According to PBE, the (11-20) surface of CoAgAs2 (P-3m1) (5.7 Å film) has a surface energy of 0.84 J/m2.
At the rSCAN level, carbon(110) (Fd-3m, #227) (16.4 Å film, hydrogen-capped) shows a valence band maximum below the vacuum level of 3.07 eV.
At the MACE-MPA-0 (machine-learned potential) level, dicesium oxide (R-3m, #166) shows a cell volume per atom of 40.7 Å³/atom. Measurements on it find a volume of 33.10 Å³/atom (diffraction).
According to WC, neutral interstitial aluminum in In4AlPAs4 (Cm, #8) (30-atom cell, from the pure elements) (remark: doubtful: it includes the strain energy of another functional's geometry) has an energy of formation of 2.41 eV.
At the PBE level, the (110) surface of diaspore (HAlO2) (Pnma) (6.9 Å film) shows a valence band maximum below the vacuum level of 5.94 eV.
According to PBEsol, a palladium substitutional on ruthenium in intermetallic RuNiAl2 (P4/mmm, #123) (12.5% Pd) has a unit-cell edge length a of 2.973 angstrom, a c of 5.680 angstrom, an average distance from the dopant site to its 14 nearest neighbors of 2.727 angstrom and a volumetric strain based on volume per atom of 0.169 %.
At the r2SCAN level, a (010)-oriented surface of In5GaAs6 (indium gallium arsenide) (Cm, #8) (13.0 Å film) (remark: doubtful: it includes the strain energy of another functional's geometry) shows a surface energy of 0.58 J/m2.
According to r2SCAN, a neutral Ti-on-Nb antisite in TiNbO4 (Pmma) (24-atom cell, from the pure elements) has an energy of formation of -2.24 eV.
According to rev-vdW-DF2, GeBiSbTe4 (P2/m, #10) has a cell volume per atom of 31.9 Å³/atom.
According to LAK, a neutral aluminum-on-yttrium antisite defect in D019 yttrium trialuminide (P6_3/mmc, #194) (24-atom cell) has an average DOS within approximately ±0.4 eV of the Fermi level of 0.317 states/eV per atom.
According to PBEsol, a (101)-oriented surface of BaMn2P2 (barium manganese phosphide) (I4/mmm, #139) (7.2 Å film) has a mean nearest-neighbour distance of 2.419 angstrom, a slab thickness d between the centres of the outermost atoms of 6.059 angstrom and a minimum atomic pair distance r_min of 2.214 angstrom.
At the r2SCAN+D3(BJ) level, a two-dimensional crystal of WMoSSe3 (Cm, #8) (1 layer) shows an energy of cleavage of 0.44 J/m2.
According to PBEsol, YScAl2N4 (yttrium scandium aluminum nitride) (R-3m, #166) has a compression modulus of 214 GPa.
According to PBE, MoW3Pt6Au6 (I4mm) has an average DOS within approximately ±0.4 eV of the Fermi level of 1.461 states/eV per atom.
At the PET-OMat-S (machine-learned potential) level, a neutral germanium-on-carbon antisite defect (next to 3 C and 1 Ge) in GeC7 (P-43m, #215) (64-atom cell, Ge-rich) shows an energy of formation of 4.50 eV.
According to r2SCAN, indium mononitride (F-43m, #216) has a unit-cell edge length a of 5.006 angstrom. Experimentally, InN (F-43m) has a = 4.98 Å (3C, 298 K).
At the WC level, rutile VO2 (P42/mnm) shows an average DOS within approximately ±0.4 eV of the Fermi level of 0.540 states/eV per atom, a spin polarization around the Fermi energy of 70.45 % and a maximum local spin moment of 0.967 μB.
At the r2SCAN+D3(BJ) level, neutral interstitial oxygen in normal spinel magnesium gallium oxide (28-atom cell) shows a calculated maximum bandgap in the neighbourhood of the Fermi energy of 3.149 eV and a calculated energy separation between the highest filled and lowest empty states of 3.149 eV.
At the PBEsol level, a neutral vacant aluminum site (site 2 of 2) in Sc3InAl2N6 (scandium indium aluminum nitride) (P3m1, #156) (48-atom cell) shows an average outward displacement of the defect's nearest neighbors of 0.132 angstrom and a largest atomic shift in the host crystal of 0.159 angstrom.
At the SevenNet-l3i5 (machine-learned potential) level, a neutral H interstitial in HfSiC2 (P63mc) (under +0.8% of biaxial strain in the (0001) plane (on the ordered crystal's own axes), 32-atom cell, from the pure elements) shows an energy of formation of -0.57 eV.
At the PBEsol level, a neutral vacant silicon site in 2H-carborundum (P6_3mc, #186) (36-atom cell) (remark: doubtful) shows a net spin magnetization integrated over the cell of 0.225 μB and a maximum local spin moment of 0.219 μB.
At the PBE level, wurtzite cadmium(II) telluride(10-10) (8.1 Å film) shows a calculated Eg (direct) of 1.373 eV. When CdTe (P63mc) is measured, the band gap is 1.47 eV (film, UV-Vis absorption).
According to LDA, δ-titanium(III) nitride(110) (4.5 Å film) has an average DOS within approximately ±0.2 eV of the Fermi level of 0.545 states/eV per atom.
According to PBEsol, a (10-10)-oriented surface of InGa5N6 (indium gallium nitride) (P31m, #157) (9.7 Å film) has a valence band maximum below the vacuum level of 6.03 eV.